[SevenNet-0+D3(BJ) (machine-learned potential)] wurtzite ZnSe, initialized in the wurtzite phase: GH = 22.43 GPa, modulus of elasticity (Hill average) = 60.25 GPa, c11 = 95.58 GPa, c12 = 53.90 GPa, c13 = 41.58 GPa, c33 = 110.4 GPa; vs expt.: ZnSe (F-43m): shear modulus = 28.9 GPa (polycrystal, ultrasonic pulse-echo overlap), Young's modulus = 69 GPa